DFT results

## ordered MgS0.5Se0.5 (R-3m, #166), -0.5% (0001) biaxial strain
optB88-vdW results
volume: 19.4 Å³ per atom

## NaMnSb (P4/nmm), -1.5% uniaxial strain along [100]
DFT-HSE06 results
volume: 27.0 Å³ per atom

## Pb3Hg3S4Se2 (P3m1, #156)
vdW-DF3-opt2 results
volume: 31.4 Å³ per atom

## tetragonal diiron boride
DFT-r2SCAN results
volume: 9.1 Å³ per atom
experiment: volume = 9.24 Å³/atom (diffraction)

## Zr6AlGa2C3 (C2/m, #12)
HSE03 results
volume: 17.0 Å³ per atom

## fluorite-type nickel disilicide
DFT-PBEsol results
volume: 13.0 Å³ per atom
experiment: volume = 13.17 Å³/atom (diffraction)

## SnCoGe (F-43m, #216)
PET-OMAD-S (machine-learned potential) results
volume: 16.8 Å³ per atom

## Al5P3As2 (R3m), +1.2% biaxial strain in the (0001) plane
r²SCAN-L results
volume: 21.7 Å³ per atom

## Cu2HgGeSe2Te2 (Fmm2)
DFT (LDA) results
volume: 24.9 Å³ per atom

## Fe6TlGe (P4/mmm, #123)
r²SCAN+rVV10 results
volume: 13.1 Å³ per atom

## dihafnium sulfide (Hf2S) (P63/mmc, #194)
MACE-MPA-0 (machine-learned potential) results
volume: 19.6 Å³ per atom

## alpha-tantalum hemicarbide, +0.8% (11-20) biaxial strain
DFT-PBEsol results
volume: 13.8 Å³ per atom
experiment: unstrained Ta2C (P-3m1): volume = 13.77 Å³/atom (293 K, diffraction)

## Ca2MgGa3 (R-3m, #166)
AM05 results
volume: 21.5 Å³ per atom

## Mg2Cd2Se3S (Pmm2, #25)
DFT (LDA) results
volume: 20.2 Å³ per atom

## Sr2CaGaN3 (P4/mmm, #123)
r²SCAN+D4 results
volume: 18.2 Å³ per atom

## LaRu2Si2N (I4/mmm, #139)
BEEF-vdW results
volume: 16.3 Å³ per atom

## K3InBr4 (I4/mmm, #139), +3.6% (001) biaxial strain
DFT-r2SCAN results
volume: 38.4 Å³ per atom

## HfCoGe2 (P4/nmm), +1.5% biaxial strain in the (110) plane
DFT-PBEsol results
volume: 15.7 Å³ per atom

## W5Mo (P-3m1, #164)
EAM (force field) results
volume: 15.9 Å³ per atom

## WMoAgAl9 (P312)
DFT-r2SCAN results
volume: 15.4 Å³ per atom

## rocksalt aluminium phosphide (Fm-3m, #225)
optB88-vdW results
volume: 16.4 Å³ per atom

## Zr2TiCu (P4/mmm, #123)
SOGGA results
volume: 18.0 Å³ per atom

## I8BrCl3 (P1, #1), -0.75% (100) biaxial strain
HSE06+D3(BJ) results
volume: 38.0 Å³ per atom

## ordered Mg0.75Zn0.25O (Pm, #6)
MACE-MPA-0 (machine-learned potential) results
volume: 12.2 Å³ per atom